Compound & Symmetry & Case & Functional & Remark & Result & experiment \\
\hline
Na2GeO3 & Cmc21 & electrons & r2SCAN with spin–orbit coupling & - & Seebeck coefficient at 900 K (doping 1e+18 per cm³) -530 μV/K; Seebeck coefficient at 900 K (doping 1e+19 per cm³) -334 μV/K; Seebeck coefficient at 900 K (doping 1e+20 per cm³) -153 μV/K & - \\
Cs$_{4}$B$_{9}$S$_{9}$ & P$\bar{1}$ & - & DFT (r2SCAN) & - & static dielectric constant 6.4 & - \\
YVS$_{3}$ & Pnma & at T = 600 K & DFT (r2SCAN) & - & frequency below which heat is carried in 100 nm grains (50%) 68 cm-1; frequency below which heat is carried in 100 nm grains (90%) 204 cm-1 & - \\
Ruddlesden–Popper Ba$_{3}$Hf$_{2}$S$_{7}$ & I4/mmm & - & HSE06 with spin–orbit coupling & - & undoped Seebeck coefficient (900 K) -662 μV/K & - \\
Cu$_{7}$Ge & Fm$\bar{3}$m & - & DFT (r2SCAN) & - & rms displacement along one axis at 0 K (Cu) 0.044 Å; rms displacement along one axis at 0 K (Ge) 0.041 Å & - \\
AgCrTiS$_{4}$ & I2$_{1}$2$_{1}$2$_{1}$ & - & DFT (r2SCAN) & - & formation energy -1.06 eV per atom & - \\
Ag$_{2}$Ti$_{4}$O$_{9}$ & C2/m & hole carriers & r2SCAN with spin–orbit coupling & - & highest power factor over relaxation time (300 K) 10 ×10¹⁰ W/(m K² s); highest power factor over relaxation time (600 K) 13 ×10¹⁰ W/(m K² s); highest power factor over relaxation time (900 K) 14 ×10¹⁰ W/(m K² s) & - \\
InAl$_{3}$P$_{4}$ & P$\bar{4}$3m & at T = 300 K & DFT (r2SCAN) & - & lattice thermal conductivity 36 W/(m K); isotopically pure lattice thermal conductivity 36 W/(m K); lattice thermal conductivity in 100 nm grains 14 W/(m K); lattice thermal diffusivity 22 mm²/s; isochoric heat capacity 1.61 MJ/(m³ K); heat capacity weighted anharmonic linewidth percent of frequency 0.39 & - \\
Fe$_{2}$C$_{2}$N$_{3}$H$_{3}$F$_{5}$ & C2/c & - & DFT (r2SCAN) & - & nearest neighbours (N–H) 1.02 Å; nearest neighbours (C–H) 1.08 Å; nearest neighbours (C–N) 1.31 Å; nearest neighbours (H–F) 1.75 Å; nearest neighbours (Fe–F) 1.95 Å & - \\
MnSO$_{4}$ (manganese sulfate) & Pnma & - & hybrid DFT (HSE06) & - & electronic permittivity 2.70; refractive index 1.64; birefringence 0.008; reflectance below the gap 0.059; electronic polarisability 6.43 Å³ per formula unit & - \\
K3NaCr2O8 & C2/c & - & DFT (r2SCAN) & without LO-TO splitting & highest zone-center phonon 1020 cm⁻¹ & K3NaCr2O8 (P-3m1): highest zone-centre phonon 943.5 cm⁻¹ (powder, 297 K, infrared absorption) \\
tetragonal CsAuBr3 perovskite & I4/mmm & holes & r2SCAN with spin–orbit coupling & The undoped crystal's own electrons and holes change the coefficient by 10 μV/K or more up to 10¹⁹ per cm³ at 600 K and up to 10¹⁹ at 900 K, and the second set's often at heavier doping and lower temperature too. Those values hang on the gap, and on giving electrons and holes the same relaxation time. r2SCAN usually makes a gap too narrow. HSE06 gives these bands a gap of 0.72 eV & highest power factor over relaxation time (300 K) 14 ×10¹⁰ W/(m K² s); highest power factor over relaxation time (600 K) 36 ×10¹⁰ W/(m K² s); highest power factor over relaxation time (900 K) 55 ×10¹⁰ W/(m K² s) & - \\